Simulation summary

Crystal; Symmetry; Case; Functional; Remark; Result; expt.
Co5Pt3Pd2; P4/mmm; Fe substituting for Co (next to 4 Co and 8 Pt), 4% Fe; SOGGA11; -; "density of states within about 0.4 eV of the Fermi energy 1.277 states/eV per atom; spin polarization near the Fermi level -58.70 %; total magnetization of the cell 55.07 Bohr magnetons; maximum site-projected spin moment 2.865 Bohr magnetons"; -
Sn3Ge5Si4; No. 6; B substitutional on Si (B_{Si}) (next to 3 Ge and 1 Si), B doping level: 12.5%; r²SCAN; -; "unit cell dimension a 7.015 Å; b-axis lattice constant 4.037 Å; c lattice constant 10.08 Å; mean distance between the dopant and its 4 nearest neighbours 2.190 Å; volume change per atom -3.343 %"; -
Co4Cu; No. 139; neutral Cu-site vacancy (V_{Cu}), 25-atom simulation cell; OFR2; -; "density of states within about 0.4 eV of the Fermi energy 1.007 states/eV per atom; spin polarization near the Fermi level -68.79 %; total magnetization of the cell 34.68 Bohr magnetons; maximum site-projected spin moment 1.789 Bohr magnetons"; -
Pd4Ni2Ge2Si; Amm2; neutral Si vacancy, 36-atom cell; r²SCAN+rVV10; -; density of states within about 0.4 eV of the Fermi energy 0.388 states/eV per atom; -
BaCaZnN2; No. 107; -; PBEsol; doubtful; hole eff. mass (directional harmonic avg.) 0.866 m₀; -
InGaAlSb3; No. 156; neutral In-site vacancy (V_{In}) (site 2 of 2), 36-atom supercell, referenced to the pure elements; HSE06; doubtful: it includes the strain energy of another functional's geometry; formation enthalpy 2.7 eV; -
Pt3Ag7; No. 25; -; PET-OMAD-S (machine-learned potential); -; min. optical phonon freq. at Γ (imag. as negative) 32.90 cm-1; -
LiSb3O4Cl2; No. 38; -; r²SCAN; -; formation enthalpy -1.5 eV atom⁻¹; -
Rh8Pt; -; slab model of the (110) surface, parent-cubic {100} orientation, thickness of about 11 Å, with replacement of the outermost rhodium by cobalt; EV93; -; "density of states within about 0.2 eV of the Fermi energy 1.178 states/eV per atom; spin polarization near the Fermi level -26.97 %; maximum site-projected spin moment 2.084 Bohr magnetons"; -
face-centered cubic elemental ruthenium; -; -; r²SCAN; -; atomic volume 14 Å³ per atom; Ru (P63/mmc): volume 13.57 Å³/atom (diffraction)
CsCu2Cl2I; P21/m; (100) surface, 7.1 Å film; PBEsol; -; specific surface energy 0.1 J m⁻²; -
IrCu3 (11-20) surface; No. 166; t_film = 5.2 Å; r²SCAN+SOC; doubtful; density of states within about 0.2 eV of the Fermi energy 0.719 states/eV per atom; -
Sc4RhPt2Zn; R-3m; (10-10) surface, 6.6 Å film; HSE06; doubtful: it includes the strain energy of another functional's geometry; specific surface energy 1.6 J m⁻²; -
Sr2TeI2; No. 164; Cl substitutional on Te (Cl_{Te}), 1 out of 7; HSE06+D3(BJ); -; "theoretical widest band gap in the vicinity of the Fermi level 3.581 eV; theoretical E_gap (HOMO-LUMO) 0.000 eV"; -
Hg3STe2 (100) surface; No. 44; t_film = 11.2 Å; LDA; -; theoretical smallest valence-to-conduction band gap at the same k-point 0.521 eV; -
HfTiAsP (11-20) surface; No. 164; t_film = 5.4 Å; rev-vdW-DF2; doubtful: it includes the strain energy of another functional's geometry; specific surface energy 1.9 J m⁻²; -
MgCrFe2B4; Pmmm; N substituting for B (3-fold site), 1 in 16; HSEsol; -; "density of states within about 0.4 eV of the Fermi energy 0.182 states/eV per atom; spin polarization near the Fermi level -21.65 %; total magnetization of the cell 26.79 Bohr magnetons; maximum site-projected spin moment 2.541 Bohr magnetons"; -
Mg4IrCu2 (0001) surface; No. 166; t_film = 21.1 Å; PBEsol; -; density of states within about 0.2 eV of the Fermi energy 0.503 states/eV per atom; -
Mn2Hf3S8; C2/m; -; HSE06; doubtful: two programs disagree under PBEsol; unit cell dimension a 12.14 Å; -
ScNb2B6; P6/mmm; (10-10) surface, 18.6 Å film; r²SCAN+D3(BJ); -; density of states within about 0.2 eV of the Fermi energy 0.202 states/eV per atom; -
CoTeBr; No. 160; -; LDA+U; -; hole eff. mass (directional harmonic avg.) 0.796 m₀; -
InSn2Sb; No. 122; -; PBEsol; -; atomic volume 35 Å³ per atom; -
aluminium tetraoxycarbide; No. 36; Ta substitutional on Al (Ta_{Al}) (site 3 of 3), 1 out of 16; r²SCAN+D3(BJ)-ATM; -; "theoretical widest band gap in the vicinity of the Fermi level 2.933 eV; theoretical E_gap (HOMO-LUMO) 0.989 eV"; -
FrSnTe3 (001) surface; No. 2; t_film = 7.1 Å; HSE06; -; specific surface energy 0.2 J m⁻²; -
Ti2Ga; No. 63; Zr substitutional on Ti (Zr_{Ti}) (next to 4 Ga and 8 Ti), 1 out of 24; r²SCAN; -; "unit cell dimension a 3.041 Å; b-axis lattice constant 14.03 Å; c lattice constant 4.578 Å; mean distance between the dopant and its 12 nearest neighbours 2.887 Å; volume change per atom 1.133 %"; -
TiPdCuIn; No. 216; -; r²SCAN; -; density of states within about 0.4 eV of the Fermi energy 0.494 states/eV per atom; -
Cu2B2S2TeSe; No. 5; -; r²SCAN; doubtful: two programs disagree under PBEsol; electron effective mass 0.41 m₀; -
Gd2SnS5; Pbam; Hf substituting for Gd, 1 in 8; PBEsol; -; theoretical E_gap (HOMO-LUMO) 0.000 eV; -
Hf2NiC (110) surface; No. 63; t_film = 13.1 Å; HSE06; -; vacuum work function 3.3 eV; -
TiTa2Nb6; No. 12; -; PBEsol; without LO-TO splitting; highest-frequency Γ mode without LO–TO splitting 207 cm-1; -
ScV2B6; No. 191; Mn substitutional on vanadium (Mn_{V}), 1 out of 12; SevenNet-0 (machine-learned potential); -; substitutional energy 0.8 eV; -
Al5AsP3Sb; No. 8; -; MACE-MPA-0 (machine-learned potential); -; formation enthalpy -0.5 eV atom⁻¹; -